First-principles data

orthorhombic BaO3Ti (No. 20), substitutional Y impurity at the Ba site (Y_Ba) (site 1 of 2), 1 in 6; DFT-HSE06 (remark: doubtful: it includes the strain energy of another functional's geometry); energy of substitution: 0.22 eV
Zn3V2O8 (Cmce), Ir substituting for Zn (site 2 of 2), 1 in 6; r2SCAN+D3(BJ)-ATM; calculated largest eigenvalue gap in the neighborhood of the Fermi level: 1.313 eV; calculated E_gap (HOMO-LUMO): 0.000 eV [expt.: undoped Zn3V2O8 (Cmce): band gap = 2.96 eV (powder, UV-vis absorption edge with integrating sphere)]